First-principles data

AlZr2Se6 (R-3m, No. 166) was studied in r²SCAN+rVV10, where its volume per atom equals 25.0 Å³ per atom.
ScIn5O4 (P-3, No. 147) was studied in r2SCAN, where its volume per atom equals 17.1 Å³ per atom.
Zn2TiTe4 (P4/mmm, No. 123) was studied in r²SCAN+rVV10, where its volume per atom equals 26.1 Å³ per atom.
NaMnTe2 (R-3m, No. 166) was studied in r2SCAN, where its volume per atom equals 27.1 Å³ per atom.
FeWO4Cl (P4/nmm, No. 129) was studied in r²SCAN+U+rVV10, where its volume per atom equals 16.4 Å³ per atom.
Within r2SCAN, Ta7Si (P2/m, No. 10) is found to have a volume per atom of 17.4 Å³ per atom.
YAl3Se6 (P-31m, No. 162) was studied in r²SCAN+rVV10, where its volume per atom equals 25.8 Å³ per atom.
Within r2SCAN, anatase-type ZrO2 (treated as non-magnetic) is found to have a volume per atom of 14.4 Å³ per atom. As measured, ZrO2 (P21/c) has a volume of 11.70 Å³/atom (diffraction).
Within r2SCAN, GdCo (I41/amd) is found to have a volume per atom of 21.3 Å³ per atom.
Li3AlS2 (P3m1, No. 156) was studied in r2SCAN, where its volume per atom equals 18.4 Å³ per atom.
WS4 (P-1) was studied in r²SCAN+rVV10, where its volume per atom equals 22.0 Å³ per atom.
BaAg2MnO6 (P1, No. 1) was studied in r2SCAN, where its volume per atom equals 14.8 Å³ per atom.
Within r2SCAN, Nb3Al (P4/mmm, No. 123) is found to have a volume per atom of 17.5 Å³ per atom.
Within r2SCAN, Hf2Os5Al3 (R-3m, No. 166) (treated as non-magnetic) is found to have a volume per atom of 15.0 Å³ per atom.
Within r2SCAN, Al2CrS4 (Fd-3m, No. 227) is found to have a volume per atom of 18.3 Å³ per atom.
Within r2SCAN, Ra2RhO5 (Pnma, No. 62) is found to have a volume per atom of 15.9 Å³ per atom.